[revM06] hexagonal SrNiO3 in P63/mmc, at 9 GPa: theoretical band gap = 4.97 eV
[PBEsol] ZnAlSbSe in R3m: elastic modulus C44 = 24.70 GPa, Poisson's ratio ν_H in the Hill approximation = 0.287, polycrystalline P-wave velocity = 4.407 km/s, shear sound speed (polycrystalline) = 2.410 km/s, Debye temperature derived from elastic moduli = 270.2 K
[r²SCAN+rVV10] Ge3Bi2Se3Te3 in R3m: atomic volume = 28.3 Å^3/atom
[PBEsol] TaCoNiGa in F-43m, on the lattice of TaCoNiAl: total magnetic moment per atom = 0.00 μB/atom
[WC] Cu7Cd in Fm-3m: density of electronic states g(E) within roughly 0.2 eV on either side of the Fermi level = 0.316 states/eV per atom
[OFR2] MnAu2Ga in Fm-3m: total magnetic moment per atom = 1.01 μB/atom
[r2SCAN] ordered Cd0.5Zn0.5S0.25Se0.75 in R3m: unit-cell edge length a = 4.104 Å, cell parameter along the c axis = 40.91 Å, theoretical density = 5.214 g/cc, average nearest-neighbour interatomic distance = 2.499 Å
[r²SCAN-L] CoRu2Cu in P4/mmm: formation energy from the elements = 0.26 eV/atom
[LDA] TiCoB2 in P2_1/c (remark: doubtful: it includes the strain energy of another functional's geometry): formation energy from the elements = -0.62 eV/atom
[HSE06+D3] Hf2SnSSe5 in P3m1, under biaxial strain of -2% in the (0001) plane: perpendicular strain ε_⊥ along the (0001) normal = 0.911 %
[OFR2] SrGe2Te3 in P-3m1: average electron effective mass = 0.22 m_e
[r2SCAN] Ti2Co5NiAl4 in I4/mmm, uniaxial strain ∥ [001]: +1%: density of electronic states g(E) within roughly 0.4 eV on either side of the Fermi level = 0.686 states/eV per atom, ΔE vs. the undeformed cell = 0.780 meV atom⁻¹, applied uniaxial stress (σ > 0 for tension) = 1.363 GPa
[r2SCAN] HfTaNb2S8 in C2/m, under biaxial strain of +3% in the (100) plane: density of electronic states g(E) within roughly 0.4 eV on either side of the Fermi level = 0.419 states/eV per atom
[r²SCAN+rVV10] ordered W0.75Mo0.25S2 in Imm2, 8 GPa: theoretical minimum direct band gap = 1.646 eV; vs lab value: W0.75Mo0.25S2 (alloy, P63/mmc): optical gap = 1.9 eV (1 layer, reflectance contrast at room temperature)
[TM] Co3Pd5 in P4/mmm, under biaxial strain of +1.5% in the (001) plane: total magnetic moment per atom = 0.94 μB/atom
[r2SCAN] AsS in C2/c, 1.5 GPa (remark: doubtful): average electron effective mass = 0.56 m_e
[HSE06+D3(BJ)] ZrMo2S8 in P-3m1: atomic volume = 23.7 Å^3/atom
[r2SCAN] Rb2PbCl4 in C2/m: formation energy from the elements = -1.86 eV/atom
[r2SCAN] ordered Hf0.5Zr0.5Fe2 in P-3m1: elastic modulus C13 = 79.47 GPa, elastic modulus C33 = 259.5 GPa, elastic modulus C44 = 77.73 GPa, maximum atom-resolved spin moment = 2.597 Bohr magnetons, Poisson's ratio ν_H in the Hill approximation = 0.245, polycrystalline P-wave velocity = 5.279 km/s
[OFR2] Sn4CSi3 in Amm2, -0.5% biaxial strain in the (001) plane: density of electronic states g(E) within roughly 0.2 eV on either side of the Fermi level = 0.093 states/eV per atom
[HSE06] LiAgSiSSe2 in P2_1: Li-site bond length averaged over the 4 nearest neighbours = 2.539 Å
[rev-vdW-DF2] NbReSe2Te2 in P-6m2: formation energy from the elements = -0.24 eV/atom
[CAM-B3LYP] Na2PdO3 in C2/m: atomic volume = 10.9 Å^3/atom
[HSE06] V2MoGe6 in C222: density of electronic states g(E) within roughly 0.2 eV on either side of the Fermi level = 0.264 states/eV per atom